r2SCAN run on tetragonal CuVTi2N (P4/mmm) finished: mean atomic volume = 12.9 Å³ per atom
r2SCAN+rVV10 run on rhombohedral SnGa2Br6 (R3) finished: mean atomic volume = 32.4 Å³ per atom
r2SCAN run on Sr2MgRh4Sn3 (P-4m2) finished: mean atomic volume = 21.8 Å³ per atom
r2SCAN run on monoclinic AlLaGe2O7 (P21/c) finished: mean atomic volume = 12.5 Å³ per atom
r2SCAN+rVV10 run on rhombohedral MnGe6Se8 (R-3) finished: mean atomic volume = 24.6 Å³ per atom
r2SCAN run on tetragonal AgRuAs (P4/nmm) finished: mean atomic volume = 16.9 Å³ per atom
r2SCAN run on hexagonal Ni5As2 (P63cm) finished: mean atomic volume = 11.7 Å³ per atom; vs measured: volume = 11.98 Å³/atom (diffraction)
r2SCAN run on SrGe(AsO4)2 (C2/m) finished: mean atomic volume = 13.1 Å³ per atom